optB88-vdW run on Y4Au4SiGe3 in Cm, -2.4% biaxial strain in the (010) plane finished: density of states within about 0.4 eV of the Fermi level = 0.367 states/eV per atom
MACE-MPA-0 (machine-learned potential) run on AlB2-type BaGa₂ finished: volume = 29 Å³/atom
r2SCAN0 run on AlGeTaO₆ in P4₂nm, #102, +1% strain applied along the [001] axis finished: computed smallest direct gap = 4.822 eV
DFT (PBEsol) run on CoPt₃Ni₄ in Imm2, #44, biaxially strained by -1% in the (100) plane finished: net magnetic moment = 0.7 μB/atom
r2SCANh run on ordered InAs₀.₄P₀.₄Sb₀.₂ in P1, #1, P1 configuration, 56% heteroatomic pairs (remark: doubtful: it includes the strain energy of another functional's geometry) finished: energy relative to the P1 order with 67% unlike pairs = 1.537 meV/atom
MACE-MPA-0 (machine-learned potential) run on Zr₃PdNiCuAl₃ in P-6, #174 finished: formation energy = -0.6 eV/atom
BLYP run on La₄PdAg₃ in Pmm2, #25, biaxially strained by +1.5% in the (001) plane finished: density of states within about 0.2 eV of the Fermi level = 1.040 states/eV per atom
DFT (r2SCAN) run on Ba₂FeO₅ in I4mm, #107, ferromagnetic alignment finished: volume = 16 Å³/atom
DFT (PBEsol) run on hexagonal LiIO₃, +1% strain applied along the [0001] axis finished: static dielectric constant = 9; vs measured: unstrained LiIO3 (P63): static permittivity 6.6 (for longitudinal-wave transducer element)
ωB97X run on C₆H₁₇SbN₂O₅ in P-1, #2, in the C₆H₁₇AsN₂O₅ lattice finished: computed smallest direct gap = 9.131 eV
DFT (r2SCAN) run on CrPd₄Au₃ in I4/mmm, #139 finished: net magnetic moment = 0.5 μB/atom
DFT (r2SCAN) run on RbKH2S2O6 in P1, -1.5% uniaxial strain along [001] finished: mean electron effective mass = 1.44 m_e
PBEsol+SOC run on GdHfN₂ in R-3m, #166 finished: net magnetic moment = 1.7 μB/atom
PBEsol+DMFT run on MnIrCoAl in P4/nmm, #129, +1.6% strain applied along the [001] axis finished: largest lasting moment of a d shell in the paramagnet = 3.486 μB, largest instantaneous moment of a d shell = 3.665 μB
DFT (PBEsol) run on Ba₂Pt₂Pd₂As₃ in I-4m2, #119 finished: computed band gap = 0.0 eV
DFT (PBEsol) run on GaAl3SbAs3 in P3m1 finished: bulk modulus = 65 GPa
AM05 run on BaPbTiNbO₆ in I4/mmm, #139, P = 4.5 GPa finished: density of states within about 0.4 eV of the Fermi level = 0.224 states/eV per atom
hybrid DFT (HSE06) run on wurtz-stannite Ag₂CdSiS₄ finished: computed smallest direct gap = 2.242 eV; vs measured: band gap 2.56 eV (powder, diffuse reflectance)
DFT (r2SCAN) run on CoPt₆Sn in P4/mmm, #123, biaxially strained by +2% in the (001) plane finished: volume = 16 Å³/atom
DFT (PBEsol) run on ordered In₀.₅Al₀.₅P₀.₂₅Sb₀.₇₅ in P4mm, #99 finished: volume = 24 Å³/atom
DFT (PBEsol) run on ZrPo in P6₃/mmc, #194 finished: lowest optical phonon at the zone centre (negative if imaginary) = 79.00 cm⁻¹
PET-MAD-S 1.6 (machine-learned potential) run on Hf6CO2 in P-31m finished: volume = 15 Å³/atom
DFT (PBEsol) run on Hf₄Pt₄TlInSb₂ in I-4, #82 finished: volume = 21 Å³/atom
hybrid DFT (HSE06) run on YBi in Pm-3m, #221 (remark: doubtful) finished: mean Fermi velocity = 4.423 10⁵ m/s
HSE12 run on Sr₄AuIn₃ in Pmm2, #25 finished: density of states within about 0.2 eV of the Fermi level = 0.503 states/eV per atom
vdW-DF3-opt1 run on 1T-TiTe₂ in P-3m1, #164 finished: elastic constant C13 = 19.79 GPa, elastic constant C33 = 50.60 GPa, elastic constant C44 = 21.32 GPa, Poisson's ratio (Hill average) = 0.236
DFT (LDA) run on PtAgCu₂Al₆ in P3m1, #156 finished: volume = 15 Å³/atom
DFT (r2SCAN) run on ordered Y₂In₀.₅Ga₀.₅N in P-6m2, #187 (remark: without LO-TO splitting) finished: highest zone-center phonon frequency = 384 cm-1
DFT (r2SCAN) run on Zr₄AlCN₄ in Imm2, #44, in the Zr₄CrCN₄ lattice finished: density of states within about 0.2 eV of the Fermi level = 0.225 states/eV per atom
hybrid DFT (HSE06) run on ordered Cu₂ZnSi₀.₅Ge₀.₅Se₃Te in Pm, #6 finished: volume = 23 Å³/atom
HSE06+D3(BJ) run on ordered TiTaS₀.₅Se₃.₅ in P3m1, #156, in the Hf₂Ta₂SSe₇ lattice finished: density of states within about 0.4 eV of the Fermi level = 0.357 states/eV per atom
PET-MAD-S 1.6+D3(BJ) (machine-learned potential) run on Zn₂Hg₄SSe₅ in P3m1, #156 finished: formation energy = -0.4 eV/atom